Calculated properties

At the LDA (VWN) level, SrTiSn₂Si₂ [Amm2] shows a theoretical band gap of 0.00 eV. According to LDA, RuCoNi₂Si₈ [P4mm] ((100) biaxial strain, ε = -1.5%) has a mean density of states in a window of roughly ±0.4 eV centred on EF of 0.285 states/eV per atom. At the PBEsol level, GeSi₅ [Cm] (+2.4% (001) biaxial strain, out-of-plane dimension fixed) shows a strain energy per atom of 15.69 meV/atom and a mean biaxial stress (tension positive) of 4.512 GPa. At the B3LYP level, ScH₃O₃ [P6₃/m] shows a theoretical smallest direct gap of 6.563 eV. At the PBE+D3(BJ) level, SnSSe [P3m1] (using the MoSSe cell parameters) shows a mean density of states in a window of roughly ±0.4 eV centred on EF of 0.521 states/eV per atom. According to WC, BaGaGeH [P3m1] (remark: without LO-TO splitting) has a highest phonon wavenumber at q = 0 (without LO–TO splitting) of 1141 cm^-1. According to SevenNet-0 (machine-learned potential), InCrCN [P4/mmm] has a Voigt–Reuss–Hill shear modulus of 65.23 GPa, an E_VRH of 176.2 GPa, an elastic tensor component C11 of 295.6 GPa, an elastic tensor component C12 of 130.5 GPa, an elastic tensor component C13 of 131.2 GPa and an elastic tensor component C33 of 406.8 GPa. At the PBE level, TiVO3 [R3c] shows a theoretical smallest direct gap of 0.554 eV. At the PBE+D3(BJ) level, ordered MoSe₁.₅Te₀.₅ [P3̄m1] (remark: doubtful: the gap is so narrow that the bands may be inverted) shows a directional harmonic mean hole mass ⟨1/mh*⟩⁻¹ of 1.548 m_e. According to PET-MAD-S 1.6 (machine-learned potential), K2PbSnCl6 [P4/mmm] (remark: without LO-TO splitting) has a highest phonon wavenumber at q = 0 (without LO–TO splitting) of 252 cm^-1. According to PBEsol, CsKPdF₆ [F4̄3m] (using the CsKNiF₆ cell parameters) has a theoretical band gap of 2.24 eV. At the PET-OMat-S (machine-learned potential) level, Hf₅MoC₄ [P3̄m1] (under an applied pressure of 6 GPa) shows a volume of 14.3 Å³/atom. At the r²SCAN level, SnSi₂O₆ [C2] shows an electron band mass of 0.58 m_e. At the LAK level, VWO₅ [I4mm] (remark: doubtful: it includes the strain energy of another functional's geometry) shows a ΔEf of -2.30 eV/atom. According to WC, InSe [Pnma] has a mean density of states in a window of roughly ±0.2 eV centred on EF of 0.263 states/eV per atom. According to PBEsol, Cd5SSe4 [R-3m] has a ΔEf of -0.48 eV/atom. At the PBE level, CaLaCu₄Ge₄ [C2/m] shows a mean density of states in a window of roughly ±0.2 eV centred on EF of 0.336 states/eV per atom. According to PET-MAD-S 1.6 (machine-learned potential), ordered PbSnS₁.₅Se₀.₅ [R3m] (shear strain of +3.6% between the [0001] and [11̄00] directions) has a strain energy per atom of 3.564 meV/atom and a shear stress component of 1.257 GPa. At the PET-OMat-S (machine-learned potential) level, HfV [P6̄m2] shows an incompressibility of 111 GPa. Experimentally, PdMg (Pm-3m) has a volume of 15.19 Å³/atom (diffraction). According to PBE, CsCl-type PdMg [Pm3̄m] has a volume of 16.2 Å³/atom. Experiment gives unstrained InN (3C, F-43m) a = 4.98 Å (298 K). Experiment gives unstrained InN (cubic, F-43m) a density of 6.97 g/cm³ (X-ray). According to PBE, InN [F4̄3m] (-1% strain applied along the [111] axis) has an a-axis lattice constant of 5.030 angstrom, a mass density of 6.724 g/cm3, an avg. NN distance rNN of 2.174 angstrom, a min. In–1NN distance of 2.174 angstrom, a longest In–neighbour distance in the first coordination sphere of 2.180 angstrom and a strain averaged over the two transverse directions of 0.245 %. According to PBEsol, ordered Hf₀.₅Ti₀.₅O₂ [C2/m] ((001) biaxial strain, ε = +1.2%) has a volume of 12.7 Å³/atom. In experiments on BaTiO3 (Pm-3m), the volume is 13.14 Å³/atom (298 K, diffraction). At the PBE+U level, cubic BaTiO₃ shows a volume of 13.2 Å³/atom. According to PBEsol, IrPt [R3̄m] has a mean density of states in a window of roughly ±0.2 eV centred on EF of 1.308 states/eV per atom, a Fermi-surface average of vF of 4.905 10⁵ m/s and an E − E(Cmmm) of -143.6 meV/atom.